1. In4BP2Sb3 (space group C2): PBEsol mean atomic volume 22.1 Å^3/atom
2. Ta$_{5}$VSi$_{4}$ (space group No. 83): PBEsol mean atomic volume 15.1 Å^3/atom
3. ZrTaSn$_{2}$S$_{8}$ (space group No. 10), -1.2% biaxial strain parallel to (100): r2SCAN+D3(BJ) mean atomic volume 22.2 Å^3/atom
4. Co$_{4}$InNi (space group No. 187): LDA mean atomic volume 11.8 Å^3/atom
5. Ni$_{5}$O$_{8}$ (space group No. 216): r²SCAN (remark: doubtful) mean atomic volume 9.8 Å^3/atom
6. PdNi$_{3}$ (space group No. 139): r2SCAN+rVV10 mean atomic volume 11.6 Å^3/atom
7. RbCuC$_{2}$ (space group No. 131): AM05 mean atomic volume 25.5 Å^3/atom [experiment: volume = 25.13 Å³/atom (diffraction)]
8. ordered Ge$_{2.5}$Si$_{2.5}$C (space group No. 8): PBEsol mean atomic volume 17.5 Å^3/atom